DFT results

r2SCAN run on Pd₂ZnTl intermetallic (space group I4/mcm, No. 140) finished: volume = 16.5 Å^3/atom
r2SCAN+U run on FeVO4 (space group P21/c) finished: volume = 16.3 Å^3/atom [lab value: FeVO4 (Cmcm): volume = 11.86 Å³/atom (diffraction)]
r2SCAN run on TiCs₂TeO₆ (space group Fm3̄m, No. 225) finished: volume = 13.6 Å^3/atom
r2SCAN run on Au₄In₂AlSn₃ intermetallic (space group P3m1, No. 156) finished: volume = 22.8 Å^3/atom